Simulation summary

When Sn3InTe4 in P4/mmm is calculated with DFT-PBEsol, the lattice parameter a is 4.413 Å and the length of lattice vector c is 12.59 Å.
We ran DFT (r2SCAN) on the point defect Ga_{In} (site 3 of 5) in In8PAs7 in Amm2 (1 in every 16 substituted) and found that its lattice parameter a is 4.285 Å, its unit cell dimension b is 17.12 Å, its length of lattice vector c is 12.10 Å, its average bond length at the dopant site (4 nearest neighbors) is 2.474 Å and its change in cell volume per atom is -1.384 %.
When the point defect In_{Bi} in BiGa5Sr5 in P-6m2 (1 in every 4 substituted) is calculated with DFT (r2SCAN), the lattice parameter a is 5.791 Å, the length of lattice vector c is 10.54 Å, the average bond length at the dopant site (5 nearest neighbors) is 3.367 Å and the change in cell volume per atom is -0.321 %.
We ran DFT (r2SCAN) on ThLi2As2 in P-3m1 and found that its lattice parameter a is 4.307 Å and its length of lattice vector c is 6.971 Å.
When Al2InSb3 in Imm2 is calculated with DFT (r2SCAN), the lattice parameter a is 4.457 Å, the unit cell dimension b is 13.36 Å, the length of lattice vector c is 6.303 Å, the density is 4.726 g/cm^3, the ⟨d_NN⟩ is 2.697 Å and the smallest interatomic separation is 2.672 Å.
When Pd8Pt in I4/mmm is calculated with DFT (r2SCAN), the lattice parameter a is 8.289 Å and the length of lattice vector c is 3.917 Å.
We ran r2SCAN+rVV10 on Cl substituting for C (site 2 of 2) in graphite (C) in P63/mmc (2.78% Cl) (remark: doubtful: the cells may differ in a second way, such as a distortion that only some of them made, so their differences needn't come from the stated change) and found that its lattice parameter a is 2.470 Å, its length of lattice vector c is 6.940 Å, its average bond length at the dopant site (3 nearest neighbors) is 1.791 Å and its change in cell volume per atom is 5.198 %.
When Cd3Hg2Se2Te3 in Cm is calculated with DFT (r2SCAN), the lattice parameter a is 15.02 Å, the unit cell dimension b is 4.544 Å and the length of lattice vector c is 11.07 Å.
We ran DFT (r2SCAN) on the point defect Se_{B} in InNiRh2B in P2/m (1 in every 6 substituted) and found that its lattice parameter a is 3.983 Å, its unit cell dimension b is 4.162 Å, its length of lattice vector c is 4.126 Å, its average bond length at the dopant site (6 nearest neighbors) is 2.385 Å and its change in cell volume per atom is 4.222 %.
We ran hybrid DFT (HSE06) on delafossite silver indium oxide in R-3m and found that its lattice parameter a is 3.296 Å, its length of lattice vector c is 18.89 Å, its density is 7.141 g/cm^3, its ⟨d_NN⟩ is 2.107 Å and its average distance from Ag to its 2 nearest neighbors is 2.083 Å. As measured, it has a = 3.276, c = 18.875 Å (3-layer polytype, powder X-ray diffraction).
We ran r2SCAN+rVV10 on SnPbSSe in Pm and found that its lattice parameter a is 4.425 Å, its unit cell dimension b is 4.139 Å, its length of lattice vector c is 11.63 Å, its density is 6.811 g/cm^3, its ⟨d_NN⟩ is 2.700 Å and its conventional unit-cell parameter β is 90.34 degrees.
We ran DFT (r2SCAN) on Ni7Pt2Co2 in C2/m and found that its lattice parameter a is 7.925 Å, its unit cell dimension b is 3.607 Å, its length of lattice vector c is 9.239 Å, its density is 12.01 g/cm^3, its ⟨d_NN⟩ is 2.446 Å and its conventional unit-cell parameter β is 105.8 degrees.
When Pt2Mo in Immm is calculated with DFT (r2SCAN), the lattice parameter a is 2.763 Å, the unit cell dimension b is 3.959 Å, the length of lattice vector c is 8.313 Å, the density is 17.76 g/cm^3, the ⟨d_NN⟩ is 2.732 Å and the smallest interatomic separation is 2.717 Å. In experiments on Pt2Mo (Immm), a = 2.748, b = 3.915, c = 8.238 Å (diffraction, on the paper's own axes).
When Al6In5CdN12 in Amm2 (two solute atoms near each other) is calculated with DFT (r2SCAN), the lattice parameter a is 10.23 Å, the unit cell dimension b is 13.04 Å, the length of lattice vector c is 9.205 Å and the shortest Cd···Cd pair distance d_min is 3.188 Å.
When the point defect Nb_{Pt} in PtBa4O6 in R-3c (1 in every 4 substituted) is calculated with DFT (r2SCAN), the lattice parameter a is 10.28 Å, the length of lattice vector c is 12.76 Å, the average bond length at the dopant site (6 nearest neighbors) is 2.021 Å and the change in cell volume per atom is 1.131 %.
We ran DFT (r2SCAN) on P substituting for S in a sheet of MnS2 (1 in 24) and found that its lattice parameter a is 3.349 Å, its thickness excluding van der Waals radii is 2.722 Å, its average bond length at the dopant site (3 nearest neighbors) is 2.361 Å and its relative variation of the area per atom is -0.911 %.